DFT results

Zn2AlO3F (P41); r²SCAN; volume per atom: 10.4 A^3/atom
InAg23BAs7S32 (Cm); r2SCANh; volume per atom: 22.2 A^3/atom
AlHg2Ir4Mg2 (I4/mmm), nonmagnetic calculation; r²SCAN; volume per atom: 15.8 A^3/atom
La3Si4 (Immm); r²SCAN; volume per atom: 24.0 A^3/atom
WAlO5 (C2/c); r2SCAN+U; volume per atom: 13.6 A^3/atom
AlZnMgCuS4 (I-4); r²SCAN; volume per atom: 19.7 A^3/atom
chalcopyrite CuInSe2 (I-42d); r²SCAN; volume per atom: 24.6 A^3/atom [lab value: volume = 24.26 Å³/atom (diffraction)]
δ-V2LiO5; r²SCAN; volume per atom: 12.4 A^3/atom [lab value: volume = 12.53 Å³/atom (diffraction)]